- cubic Hf3N4 (I-43d), +3% biaxial strain in the (110) plane, other dimensions held: PBEsol calculated electronic band gap 0.89 eV [measured: unstrained Hf3N4 (I-43d): band gap 2.05 eV (soft X-ray absorption and emission spectroscopy)]
- monoclinic hafnium zirconium tantalum telluride HfZr2TaTe8 (No. 12): r²SCAN+rVV10 density of states within about 0.4 eV of the Fermi energy 0.390 states/eV per atom
- La3Pt3InGaSn (Pm): HSE06 calculated electronic band gap 0.00 eV
- spinel ZnGa2O4 (Fd-3m), -0.8% uniaxial strain along [001]: PBEsol strain energy 0.344 meV atom⁻¹, σ (uniaxial, tension positive) -1.127 GPa